{"formula": "NbRu4TaTi2", "sg": "P4/mmm", "xc": "MACE-MPA-0 (machine-learned potential)", "remark": "without LO-TO splitting", "highest optical phonon frequency at Γ [cm⁻¹]": 282}
{"formula": "FeO6Sr2Y", "sg": "Fm-3m", "xc": "DFT (PBEsol)", "remark": "not the ground state", "magnetic moment per atom [μB per atom]": 0.30}
{"formula": "lithium niobite (LiNbO2)", "case": "biaxially strained by +2% in the (10-10) plane, cell otherwise fixed", "xc": "SOGGA", "energy difference ΔE with respect to the unstrained lattice [meV/atom]": 8.094, "average of the two in-plane principal stresses (tension taken as positive) [GPa]": 7.246}
{"formula": "CrHf2In", "sg": "P4/mmm", "case": "under uniaxial strain of +0.8% in the [100] direction", "xc": "hybrid DFT (HSE06)", "DOS within ~0.2 eV of EF [states/eV per atom]": 0.365, "average vF [10⁵ m/s]": 4.591, "energy difference ΔE with respect to the unstrained lattice [meV/atom]": 0.680, "tension-positive uniaxial stress [GPa]": 1.382}
{"formula": "CSi", "sg": "P-6m2", "case": "under 3 GPa pressure", "xc": "BEEF-vdW", "V/N [A^3/atom]": 13.4, "lab value": "CSi (R3m) at ambient pressure: volume 10.33 Å³/atom (diffraction)"}
{"formula": "SbTeS", "sg": "P-1", "xc": "DFT (PBEsol)", "max. Γ phonon freq. (computed cell) [cm⁻¹]": 317.4}
{"formula": "Lu3S8Y", "sg": "P1", "xc": "vdW-DF-C09", "conduction-band effective mass [m_0]": 0.37}
{"formula": "Ba4GeO4Se4Si", "sg": "Pm", "xc": "hybrid DFT (HSE06)", "calculated bandgap [eV]": 3.14}
{"formula": "CuF3", "sg": "R-3c", "case": "(10-10) biaxial strain, ε = +2.4%", "xc": "PET-OMAD-S+D3(BJ) (machine-learned potential)", "energy difference ΔE with respect to the unstrained lattice [meV/atom]": 4.855, "average of the two in-plane principal stresses (tension taken as positive) [GPa]": 2.716}
{"formula": "GeMg4O8Si", "sg": "I-4", "xc": "DFT (r2SCAN)", "calculated density [g/cm³]": 3.313, "average nearest-neighbor distance [Å]": 1.772, "a [Å]": 7.026, "lattice parameter c [Å]": 6.618, "mean Si–neighbor distance (4 nearest neighbors) [Å]": 1.643, "mean Ge–neighbor distance (4 nearest neighbors) [Å]": 1.753}
{"formula": "In6Si5", "sg": "R-3c", "xc": "PET-MAD-S 1.6 (machine-learned potential)", "incompressibility [GPa]": 59}
{"formula": "Ir4PdPt3", "sg": "I4/mmm", "case": "with the lattice vectors of Co4PdPt3", "xc": "DFT (r2SCAN)", "frequency of the lowest Γ-point optical mode (negative values denote imaginary frequencies) [cm⁻¹]": 96.26}
{"formula": "Hg5SSe4", "sg": "I-4m2", "xc": "DFT (LDA)", "V/N [A^3/atom]": 27.5}
{"formula": "CuGaSeTe", "sg": "Cc", "xc": "DFT (PBEsol)", "calculated smallest valence-to-conduction band gap at the same k-point [eV]": 0.224, "lab value": "CuGaSeTe (I-42d): band gap 1.5 eV (film, optical transmittance and reflectance)"}
{"formula": "BHf", "sg": "Cmcm", "xc": "DFT (PBEsol)", "DOS within ~0.2 eV of EF [states/eV per atom]": 0.565, "average vF [10⁵ m/s]": 4.026, "polycrystalline shear modulus in the Voigt-Reuss-Hill approximation [GPa]": 167.4, "Young's modulus (Voigt–Reuss–Hill average) [GPa]": 395.1, "Poisson's ratio νH in the Hill approximation": 0.180, "polycrystalline longitudinal elastic wave velocity vl [km s⁻¹]": 5.877}
{"formula": "ordered GaP0.8As0.2", "sg": "I-4m2", "xc": "DFT (PBEsol)", "elastic stiffness constant C13 [GPa]": 57.77, "elastic stiffness constant C33 [GPa]": 129.1, "elastic stiffness constant C44 [GPa]": 64.34, "Poisson's ratio νH in the Hill approximation": 0.242, "Vickers hardness predicted by an empirical model [GPa]": 7.691, "polycrystalline longitudinal elastic wave velocity vl [km s⁻¹]": 5.820}
{"formula": "rhombohedral InSe", "case": "(0001) biaxial strain, ε = +1.2%", "xc": "rev-vdW-DF2", "frequency of the lowest Γ-point optical mode (negative values denote imaginary frequencies) [cm⁻¹]": 37.99}
{"formula": "CaGeHIn", "sg": "P3m1", "xc": "DFT (PBEsol)", "remark": "without LO-TO splitting", "highest optical phonon frequency at Γ [cm⁻¹]": 1134}
{"formula": "AgAu6CuSc4", "sg": "I4mm", "xc": "MACE-MPA-0 (machine-learned potential)", "transverse acoustic velocity vT in polycrystalline form [km s⁻¹]": 2.113, "elastic Debye temperature θD [K]": 266.2}
{"formula": "Al2Ga3N4P", "sg": "Cm", "case": "(010) biaxial strain, ε = -2%", "xc": "hybrid DFT (HSE06)", "calculated bandgap [eV]": 1.71}
{"formula": "I2OOs", "sg": "Immm", "xc": "vdW-DF3-opt2", "V/N [A^3/atom]": 24.5}
{"formula": "Cs2Rb6TeSe3", "sg": "Fmm2", "xc": "DFT (r2SCAN)", "V/N [A^3/atom]": 47.4}
{"formula": "Nb5S6Ta", "sg": "P-31m", "case": "(0001) biaxial strain, ε = +2%", "xc": "hybrid DFT (HSE06)", "remark": "doubtful", "energy difference ΔE with respect to the unstrained lattice [meV/atom]": 11.73}
{"formula": "O3PbSi", "sg": "Pm-3m", "case": "(001) biaxial strain, ε = -1.5%", "xc": "DFT (PBEsol)", "remark": "doubtful: two programs disagree under PBEsol", "frequency of the lowest Γ-point optical mode (negative values denote imaginary frequencies) [cm⁻¹]": 69.87}